Calculated properties

ZrTi5C2N2 (space group C2) by DFT-r2SCAN → mass density 5.224 g/cc, ⟨dNN⟩ 2.112 angstrom, unit-cell parameter a 9.175 angstrom, lattice parameter b 5.355 angstrom, c-axis length 5.882 angstrom, conventional unit-cell parameter β 122.7 deg
WTaO4 (space group Cmmm) by DFT-PBE → mass density 10.21 g/cc, ⟨dNN⟩ 2.009 angstrom, unit-cell parameter a 7.053 angstrom, lattice parameter b 7.096 angstrom, c-axis length 2.786 angstrom, mean distance d_avg of the 6 nearest atoms from the Ta site 2.059 angstrom
Ru (space group Im-3m) by DFT-PBEsol → mass density 12.21 g/cc, ⟨dNN⟩ 2.613 angstrom, unit-cell parameter a 3.018 angstrom, minimum nearest-neighbour distance for Ru 2.613 angstrom; vs measured: Ru (phase not stated): density = 12.45 g/cm³ (one of several solid forms)
TaGaCl8 (space group P2) by PBE+D3(BJ) → mass density 3.213 g/cc, ⟨dNN⟩ 2.253 angstrom, unit-cell parameter a 5.704 angstrom, lattice parameter b 8.041 angstrom, c-axis length 6.033 angstrom, conventional unit-cell parameter β 93.72 deg
ZrTeO4F2 (space group Pmmm) by DFT-PBE → mass density 4.042 g/cc, ⟨dNN⟩ 1.956 angstrom, unit-cell parameter a 3.931 angstrom, lattice parameter b 4.233 angstrom, c-axis length 7.921 angstrom, mean distance d_avg of the 6 nearest atoms from the Te site 1.974 angstrom
Zr2HfGeO8 (space group Amm2) by DFT-PBEsol → mass density 7.195 g/cc, ⟨dNN⟩ 1.962 angstrom, unit-cell parameter a 3.580 angstrom, lattice parameter b 6.862 angstrom, c-axis length 10.55 angstrom, mean distance d_avg of the 4 nearest atoms from the Ge site 1.905 angstrom
W2GeSiO8 (space group Imm2) by DFT-r2SCAN → mass density 8.336 g/cc, ⟨dNN⟩ 1.838 angstrom, unit-cell parameter a 6.197 angstrom, lattice parameter b 6.225 angstrom, c-axis length 6.160 angstrom, mean distance d_avg of the 6 nearest atoms from the W site 2.028 angstrom
SnSiS4 (space group P-3m1) by DFT (LDA) → mass density 1.665 g/cc, ⟨dNN⟩ 2.230 angstrom, unit-cell parameter a 7.041 angstrom, c-axis length 12.78 angstrom, average distance from the S site to the atoms in its nearest-neighbour shell 2.238 angstrom
C (space group Fd-3m), +1% biaxial strain in the (110) plane by DFT-PBE → mass density 3.440 g/cc, ⟨dNN⟩ 1.550 angstrom, shortest C nearest-neighbour distance 1.550 angstrom, longest center-to-vertex distance in the C coordination polyhedron 1.561 angstrom, ε⊥ (normal to the (110) plane) -0.122 %; vs measured: unstrained C (diamond, Fd-3m): density = 3.51 g/cm³ (298 K, type I)
Pb2HfSnO6 (space group P4/mmm) by DFT-PBEsol → mass density 9.792 g/cc, ⟨dNN⟩ 2.207 angstrom, unit-cell parameter a 4.104 angstrom, c-axis length 8.133 angstrom, mean distance d_avg of the 6 nearest atoms from the Sn site 2.042 angstrom
TiPbO3 (space group I4/mcm) by DFT (LDA) → mass density 8.560 g/cc, ⟨dNN⟩ 2.087 angstrom, unit-cell parameter a 5.489 angstrom, c-axis length 7.804 angstrom, mean distance d_avg of the 12 nearest atoms from the Pb site 2.751 angstrom; vs measured: TiPbO3 (macedonite, tetragonal, P4mm): density = 7.82 g/cm³ (natural mineral)
GaSrGeH (space group P3m1) by DFT-PBEsol → mass density 5.158 g/cc, unit-cell parameter a 4.200 angstrom, c-axis length 4.868 angstrom
CuK2F4 (space group Fmmm) by DFT-PBEsol (remark: not the ground state) → mass density 3.423 g/cc, ⟨dNN⟩ 2.173 angstrom, unit-cell parameter a 5.737 angstrom, lattice parameter b 5.737 angstrom, c-axis length 12.84 angstrom, mean distance d_avg of the 6 nearest atoms from the Cu site 2.013 angstrom; vs measured: CuK2F4 (I4/mmm): density = 3.29 g/cm³
CdSnO2 (space group P21/m) by r²SCAN+D3(BJ) → mass density 6.485 g/cc, ⟨dNN⟩ 2.114 angstrom, unit-cell parameter a 5.077 angstrom, lattice parameter b 3.485 angstrom, c-axis length 7.750 angstrom, conventional unit-cell parameter β 100.7 deg
Os4Cu3CaO12 (space group Im-3) by DFT-PBE → mass density 9.177 g/cc, ⟨dNN⟩ 2.021 angstrom, unit-cell parameter a 7.538 angstrom, mean distance d_avg of the 6 nearest atoms from the Os site 2.008 angstrom
cubic Mn3Ga (space group Fm-3m), -0.5% biaxial strain in the (001) plane by DFT-PBE (remark: not the ground state) → mass density 8.197 g/cc, ⟨dNN⟩ 2.490 angstrom, shortest Mn nearest-neighbour distance 2.490 angstrom, longest center-to-vertex distance in the Mn coordination polyhedron 2.490 angstrom, ε⊥ (normal to the (001) plane) 0.872 %; vs measured: unstrained Mn3Ga (tetragonal, I4/mmm): density = 7184 kg/m³ (300 K, from X-ray cell)
Zn2SSe (space group P-4m2) by DFT-PBEsol → mass density 4.829 g/cc, ⟨dNN⟩ 2.361 angstrom, unit-cell parameter a 3.889 angstrom, c-axis length 5.498 angstrom, mean distance d_avg of the 4 nearest atoms from the Zn site 2.382 angstrom
Mg5S4Se (space group R3m) by DFT-PBEsol → mass density 2.352 g/cc, ⟨dNN⟩ 2.456 angstrom, unit-cell parameter a 4.044 angstrom, c-axis length 49.17 angstrom, mean distance d_avg of the 4 nearest atoms from the Mg site 2.471 angstrom
NbCd2ScO6 (space group P4/mmm) by DFT-PBEsol → mass density 6.000 g/cc, ⟨dNN⟩ 2.091 angstrom, unit-cell parameter a 3.976 angstrom, c-axis length 8.031 angstrom, mean distance d_avg of the 6 nearest atoms from the Nb site 1.975 angstrom
Sc2ZnSi (space group P4/mmm) by DFT-PBEsol → mass density 4.335 g/cc, ⟨dNN⟩ 2.832 angstrom, unit-cell parameter a 3.336 angstrom, c-axis length 6.313 angstrom, mean distance d_avg of the 14 nearest atoms from the Si site 3.019 angstrom
Ca3BaO (space group Pm-3m) by DFT-PBEsol → mass density 3.103 g/cc, ⟨dNN⟩ 2.854 angstrom, unit-cell parameter a 5.270 angstrom, mean distance d_avg of the 12 nearest atoms from the Ba site 3.727 angstrom
Nb2S3Se (space group P3m1) by PBE+D3(BJ) → mass density 5.162 g/cc, ⟨dNN⟩ 2.486 angstrom, unit-cell parameter a 3.332 angstrom, c-axis length 12.07 angstrom, mean distance d_avg of the 6 nearest atoms from the Nb site 2.498 angstrom
purple plague (AuAl2) by DFT-PBEsol → mass density 7.713 g/cc, ⟨dNN⟩ 2.598 angstrom, unit-cell parameter a 6.001 angstrom, mean distance d_avg of the 8 nearest atoms from the Au site 2.598 angstrom; vs measured: density = 7.71 g/cm³ (fcc, X-ray density from lattice constant), a = 6.01 Å (fluorite type)
Te2MoO9 (space group Cmmm) by DFT-PBE → mass density 4.581 g/cc, ⟨dNN⟩ 1.915 angstrom, unit-cell parameter a 7.319 angstrom, lattice parameter b 12.83 angstrom, c-axis length 3.823 angstrom, mean distance d_avg of the 6 nearest atoms from the Te site 1.928 angstrom
2H delafossite AlCuO2 by DFT-r2SCAN → mass density 5.138 g/cc, ⟨dNN⟩ 1.875 angstrom, unit-cell parameter a 2.843 angstrom, c-axis length 11.32 angstrom, minimum nearest-neighbour distance for Cu 1.866 angstrom; vs measured: a = 2.863, c = 11.314 Å (delafossite, 2H); AlCuO2 (delafossite, R-3m): density = 5.06 g/cm³
tetragonal Mn2Sb (space group P4/nmm) by DFT-PBE (remark: not the ground state) → mass density 7.775 g/cc, ⟨dNN⟩ 2.693 angstrom, unit-cell parameter a 3.928 angstrom, c-axis length 6.413 angstrom, average distance from the Mn site to the atoms in its nearest-neighbour shell 2.731 angstrom; vs measured: density = 7 g/cm³ (tetragonal, 298 K), a = 4.078, c = 6.557 Å (diffraction)
A15 Mo3Os (space group Pm-3n), +1.2% biaxial strain in the (001) plane by DFT-PBEsol → mass density 12.95 g/cc, ⟨dNN⟩ 2.549 angstrom, shortest Os nearest-neighbour distance 2.752 angstrom, longest center-to-vertex distance in the Os coordination polyhedron 2.795 angstrom, ε⊥ (normal to the (001) plane) -0.808 %; vs measured: unstrained Mo3Os (Pm-3n): density = 13.1 g/cm³ (approximate)
Hg3S2Te (space group I-4m2) by DFT-PBE → mass density 7.323 g/cc, ⟨dNN⟩ 2.658 angstrom, unit-cell parameter a 4.409 angstrom, c-axis length 18.51 angstrom, mean distance d_avg of the 4 nearest atoms from the Hg site 2.694 angstrom
W (space group Im-3m) by DFT-PBE → mass density 18.88 g/cc, ⟨dNN⟩ 2.759 angstrom, unit-cell parameter a 3.186 angstrom, mean distance d_avg of the 8 nearest atoms from the W site 2.759 angstrom; vs measured: density = 19.3 g/cm³ (bcc, wire), a = 3.165 Å (powder, X-ray diffraction standard value)
VTiO4 (space group I-4m2) by DFT-PBE → mass density 3.970 g/cc, ⟨dNN⟩ 1.929 angstrom, unit-cell parameter a 3.772 angstrom, c-axis length 9.575 angstrom, mean distance d_avg of the 6 nearest atoms from the V site 1.932 angstrom
B2 TiPt by DFT-PBEsol → mass density 13.03 g/cc, ⟨dNN⟩ 2.719 angstrom, unit-cell parameter a 3.140 angstrom, mean distance d_avg of the 8 nearest atoms from the Pt site 2.719 angstrom; vs measured: a = 3.192 Å (B2)
Na2Te (space group Fm-3m) by DFT-PBE → mass density 2.933 g/cc, ⟨dNN⟩ 3.172 angstrom, unit-cell parameter a 7.326 angstrom, mean distance d_avg of the 4 nearest atoms from the Na site 3.172 angstrom; vs measured: density = 2.9 g/cm³, a = 7.328 Å (cubic)